With PBEsol, we obtain for a (100)-oriented surface of Sr2Cu3O5 (Cmmm) (slab thickness = 5.8 Å) a work function of 4.0 eV.
Calculations on a Nb_Cr center in Ba2ZrCrO6 (Fm-3m) (substituted fraction x = 1/4) with r²SCAN+rVV10 yield a density of states within about 0.4 eV of the Fermi level of 0.230 states/eV per atom, a spin polarisation near the Fermi level of 99.97 %, a net spin moment of the cell of 7 μB and a largest spin moment on one atom of 2.099 μB.
With PBEsol, we obtain for Ca substituting for Pb in galena (PbS) (Fm-3m) (1 in 27) a calculated widest gap near the Fermi level of 0.330 eV and a calculated gap between filled and empty levels of 0.330 eV. Measurements on undoped PbS (cubic, Fm-3m) find a band gap of 0.41 eV (298 K).
With TM, we obtain for a neutral N vacancy (next to 6 V) in Zr4V2C3N3 (P3m1) (36-atom cell) a density of states within about 0.4 eV of the Fermi level of 0.383 states/eV per atom, a spin polarisation near the Fermi level of 21.51 %, a net spin moment of the cell of 4.096 μB and a largest spin moment on one atom of 1.247 μB.
Calculations on a Fe_Zn center in indium gallium zinc oxide (InGaZnO4) (R3m) (substituted fraction x = 1/4) with r2SCAN (remark: doubtful: the run may have ended in a false, metastable or unconverged electronic or spin state) yield a substitution energy of 1.0 eV.
With LDA, we obtain for a Zn_Ga center in Ir7Ga (Fm-3m) (substituted fraction x = 1/4) a substitution energy of 0.3 eV.
Calculations on Mg3Cu8In (Cm) with r2SCAN yield a density of states within about 0.4 eV of the Fermi level of 0.381 states/eV per atom.
Calculations on a Mo_Mg center in cubic dimagnesium germanide (substituted fraction x = 1/32) with PBEsol+DMFT yield a largest lasting moment of a d shell in the paramagnet of 2.734 μB and a largest instantaneous moment of a d shell of 3.109 μB.
Calculations on MgV4O10 (Amm2) with PBEsol+DMFT yield a largest lasting moment of a d shell in the paramagnet of 1.016 μB and a largest instantaneous moment of a d shell of 1.624 μB.
Calculations on a Fe_Co center in TaMnCoGa (F-43m) (substituted fraction x = 1/8) with r2SCAN yield a lattice constant a of 5.899 Å, a mean distance from the doped site to its 8 nearest neighbours of 2.541 Å and a change in volume per atom of 0.045 %.
Calculations on a Sb_Te center (site 2 of 2) in Pt2S2SeTe (P3m1) (substituted fraction x = 1/6) with HSEsol yield a density of states within about 0.4 eV of the Fermi level of 0.108 states/eV per atom.
Calculations on KSnSb (P63mc) with r2SCAN yield a calculated widest gap near the Fermi level of 0.526 eV and a calculated gap between filled and empty levels of 0.526 eV. When it is measured, the optical gap is 0.54 eV (from a Tauc plot for an indirect gap, at an unstated temperature, by diffuse reflectance).